| Formula | Symmetry | System | Functional | Remark | Result | measured |
|---|---|---|---|---|---|---|
| K3Au3Sb2 (potassium gold antimonide) | R-3m | neutral missing potassium atom | r2SCAN meta-GGA | - | ΔM_tot per vacancy 0.00 Bohr magnetons | - |
| double perovskite Sr2ScSbO6 | P21/c | - | r2SCAN, quasi-harmonic to first order | - | r²SCAN orientation-averaged coefficient of linear thermal expansion at 300 K 8.6 10⁻⁶/K; average linear thermal expansion coefficient from 300 to 1000 K calculated with r2SCAN 9.9 10⁻⁶/K; average Grüneisen parameter at 300 K (r2SCAN) 1.59; thermal pressure coefficient αK_T at 300 K calculated with r²SCAN 4.00 MPa/K | - |
| Gd4 K2 Na2 Nb2 O13 | C2/c | - | r2SCAN meta-GGA | the magnetic order is undecided | magnetization M 0.0 μ_B/atom | - |
| SrNi2Ge (strontium nickel germanide) | P63/mmc | - | DFT (PBEsol) | - | K0 80 GPa | - |
| La3MgAlS7 (lanthanum magnesium aluminum sulfide) | P63 | - | HSE06 hybrid DFT | - | computed direct gap Eg^dir 3.64 eV; computed electronic band gap Eg with SOC included 3.31 eV | - |
| Sr3Al2As4 (strontium aluminum arsenide) | C2/c | (1 0 1) face | r2SCAN+rVV10 | - | E_surf 0.7 J m-2 | - |
| AlN (aluminum nitride) | Fm-3m | - | HSE06 hybrid DFT | - | computed direct gap Eg^dir 7.26 eV | AlN (F-43m): smallest direct gap 5.93 eV (film, spectroscopic ellipsometry) |
| Zr-Ni-Ga compound Zr2Ni3Ga5 | Ibam | - | r2SCAN meta-GGA | the magnetic order is undecided | magnetization M 0.0 μ_B/atom | - |
| Mo3Al4Ge2 (molybdenum aluminum germanide) | C2 | neutral missing molybdenum atom, Mo-rich | r2SCAN meta-GGA | - | formation energy 2.3 eV | - |
| A15 W3Si | - | (1 0 0) face | r2SCAN meta-GGA | - | work function Φ 4.5 eV | - |
| CuZn2GaS4 (copper zinc gallium sulfide) | I-42m | neutral missing sulfur atom | r2SCAN meta-GGA | - | ΔM_tot per vacancy 0.00 Bohr magnetons | - |
| O7 P2 Si1 | P63/m | chlorine in an interstitial position | r2SCAN, against HSE06's band edges | - | donor level below the CBM 6.60 eV; acceptor level above the VBM 3.62 eV; ionisation energy of the defect's deepest level with respect to the closer band edge 3.62 eV | - |